DFT results

chalcopyrite-type ZnGeP$_2$, -0.5% isotropic strain within the (110) plane | revM06 | calculated smallest valence-to-conduction band gap at the same k-point: 3.251 eV; vs experiment: unstrained ZnGeP2 (chalcopyrite, I-42d): smallest direct gap = 2.37 eV (300 K, A transition, pseudodirect material)
triclinic N (space group P$\bar{1}$, no. 2), -0.75% strain applied along the [010] axis | LDA | calculated smallest valence-to-conduction band gap at the same k-point: 6.716 eV; vs experiment: N2 (Pa-3): optical gap = 8.5 eV (film, 6 K, VUV absorption)
tetragonal YBa$_2$Au$_3$O$_6$ (space group P4/mmm, no. 123) | MACE-MPA-0 (machine-learned potential) | E$_{form}$: -1.66 eV/atom
Co4Al3Ge (space group Pmmm), -2% uniaxial strain along [001] | WC | average DOS within approximately ±0.2 eV of the Fermi level: 0.569 states/eV per atom | largest local spin magnetic moment μ$_{spin}$: 0.000 μB | E(ε) − E(0): 0.790 meV/atom | σ (uniaxial, tension positive): -0.103 GPa
orthorhombic CdMg$_3$O$_4$ (space group Pmm2, no. 25) | mBJ (remark: doubtful) | reciprocal of the direction-averaged inverse hole effective mass: 2.774 m0
TaMoW2 (space group Fm-3m) | HSEsol | calculated band gap: 0.00 eV
cubic ScAgZnAl (space group F$\bar{4}$3m, no. 216) | mBEEF | average DOS within approximately ±0.2 eV of the Fermi level: 0.289 states/eV per atom | mean Fermi velocity ⟨v$_F$⟩: 8.403 10⁵ m/s
rhombohedral Pb$_4$Sn$_3$Te$_7$ (space group R3m, no. 160) | PBEsol | volume per atom: 32.4 Å³/atom
Ta4P5 (space group I4/m) | SevenNet-l3i5 (machine-learned potential) | E$_{form}$: -0.69 eV/atom
monoclinic Zr$_2$VS$_4$Te$_2$ (space group Cm, no. 8), [010]–[001] shear strain: +4.5% | BEEF-vdW | average DOS within approximately ±0.2 eV of the Fermi level: 0.471 states/eV per atom | spin polarization ratio near the Fermi energy: 78.64 % | largest local spin magnetic moment μ$_{spin}$: 1.302 μB
triclinic NaC$_9$H$_7$O$_7$ (space group P$\bar{1}$, no. 2), -1.5% uniaxial deformation along [001], cell otherwise fixed | DD-r²SCANH | calculated smallest valence-to-conduction band gap at the same k-point: 6.269 eV
rhombohedral PdNi$_5$Te$_6$Se$_2$ (space group R3m, no. 160), under an applied pressure of 0.5 GPa | r2SCAN | volumetric strain: -0.566 %
monoclinic YSc$_4$InN$_6$ (space group P2/m, no. 10), constrained to the YSc$_4$GaN$_6$ lattice | HSE06 | calculated smallest valence-to-conduction band gap at the same k-point: 1.511 eV
rhombohedral W$_2$S$_3$Se (space group R3m, no. 160), R3m ordered phase, 5% dissimilar pairs | HISS+SOC | calculated smallest valence-to-conduction band gap at the same k-point: 1.902 eV
cubic BiTlF$_6$ (space group Fm$\bar{3}$m, no. 225) | GLLB-SC (remark: doubtful: the differences between the cells may be largely numerical noise or rounding) | reciprocal of the direction-averaged inverse hole effective mass: 0.836 m0
orthorhombic CsCaClBr$_2$ (space group Cmcm, no. 63) | PBEsol | E$_{form}$: -2.20 eV/atom
hexagonal W$_2$TiO$_6$ (space group P$\bar{6}$m2, no. 187) | r2SCAN (remark: doubtful: it includes the strain energy of another functional's geometry) | E$_{form}$: -2.25 eV/atom
C10H12O8 (space group P-1), at 4 GPa | r²SCAN50 | calculated band gap: 7.65 eV
thortveitite-type Zn$_2$V$_2$O$_7$, -3% isotropic strain within the (001) plane | r2SCAN | E(ε) − E(0): 9.482 meV/atom | average in-plane stress (tensile positive): -4.250 GPa
tetragonal Hf$_3$VRh$_4$ (space group I4/mmm, no. 139) | PBEsol | calculated band gap: 0.00 eV
monoclinic W$_2$Mo$_2$S$_2$Te$_5$Se (space group Cm, no. 8) | r²SCAN+D3(BJ) | volume per atom: 23.5 Å³/atom
rhombohedral NbMoSe$_4$ (space group R3m, no. 160), under an applied pressure of 1.5 GPa | vdW-DF2 | average DOS within approximately ±0.2 eV of the Fermi level: 0.505 states/eV per atom
SnF2 (space group P4/nmm) | HISS | volume per atom: 14.9 Å³/atom; vs experiment: SnF2 (P212121): volume = 18.11 Å³/atom (diffraction)
monoclinic Pb3SeSTe (space group C2/c, no. 15) | B3PW91 | calculated smallest valence-to-conduction band gap at the same k-point: 1.259 eV
Pd6Cu2B (space group Fm-3m), +3% biaxial strain in the (001) plane, other dimensions held | r2SCAN | average DOS within approximately ±0.2 eV of the Fermi level: 0.459 states/eV per atom | average in-plane stress (tensile positive): 8.904 GPa
rhombohedral Fe$_2$Co$_3$Ni$_2$ (space group R3m, no. 160) | r2SCAN | magnetic moment per atom: 1.80 μB per atom
tetragonal V$_4$FeZn (space group P4/mmm, no. 123) | MACE-MPA-0 (machine-learned potential) | stiffness matrix element C44: 76.83 GPa | polycrystalline Poisson's ratio ν (Hill average): 0.350 | longitudinal sound velocity v$_l$ (polycrystalline): 6.296 km/s | transverse sound velocity v$_t$ of the polycrystalline aggregate: 3.025 km/s | θ$_D$ from elastic constants: 425.9 K
C6F8O4 (space group P-1), -1.5% uniaxial strain along [100] | HSE06+D3 | calculated smallest valence-to-conduction band gap at the same k-point: 4.577 eV
α-Si$_3$N$_4$ | r2SCAN | electron effective mass: 0.69 m0; vs experiment: Si3N4 (amorphous): electron mass = 0.5 m_e (film, approximate value)
triclinic CrGe$_2$F$_6$ (space group P$\bar{1}$, no. 2) | LDA | magnetic moment per atom: 0.44 μB per atom
orthorhombic CaCuBi (space group Pnma, no. 62) | PBEsol | lowest q = 0 optical phonon frequency ν$_{opt}$ (minus sign if imaginary): 42.05 cm-1
orthorhombic Ni$_6$Cu$_2$Zn (space group Fmmm, no. 69) | HSE06 (remark: doubtful: the cell isn't fully relaxed) | calculated band gap: 0.00 eV